DFT results

Compound & Symmetry & System & measured & Theory & Remark & Result \\
\hline
AlB5P6 & Amm2 & - & - & optB88-vdW & - & volume 17.8 Å³/atom \\
Sb & I41/amd & - & Sb (R-3m): volume 30.21 Å³/atom (299 K, diffraction) & GGA-PBEsol & - & volume 28.2 Å³/atom \\
Bi$_{2}$Sb$_{4}$Se$_{6}$Te$_{3}$ & - & 2D sheet, isotropic in-plane strain of -2.4% & - & PBE+D3(BJ) & - & direction-averaged hole mass m$_{h}$ (harmonic mean) 1.085 m_e \\
MgAg & R$\bar{3}$m, No. 166 & - & MgAg (Pm-3m): volume 17.64 Å³/atom (diffraction) & GGA-PBEsol & - & volume 18.1 Å³/atom \\
Hg$_{2}$ZnTe$_{3}$ & C2, No. 5 & ε_[001] = -0.5%, uniaxial & - & PBE0@PBE & - & calculated minimum direct energy gap 1.704 eV \\
Mo$_{2}$S$_{3}$Se & - & 2D sheet & - & MS2 & doubtful & VBM depth below vacuum 5.69 eV \\
α-Ti & - & - & volume 17.64 Å³/atom (diffraction) & PBE+SOC & - & volume 17.3 Å³/atom \\
GeSiN$_{2}$O & P2$_{1}$, No. 4 & (100) biaxial strain, ε = +1% & - & GGA-PBE & - & volume 13.4 Å³/atom \\
InSe & - & 2D sheet & - & RPBE & - & VBM depth below vacuum 5.84 eV \\
TiZrCN & P4/mmm, No. 123 & ε_[100] = +1.5%, uniaxial & - & GGA-PBEsol & - & min. optical phonon freq. at Γ (imag. as negative) 229.3 cm^-1 \\
Bi2 S1 Se1 Te1 & - & freestanding sheet, biaxial strain ε$_{∥}$ = -0.75% & - & HSE03 & - & calculated minimum direct energy gap 1.773 eV \\
NaCr$_{2}$O$_{4}$ & Imma, No. 74 & - & - & GGA-PBEsol & not the ground state & ΔE$_{f}$ -1.93 eV atom⁻¹ \\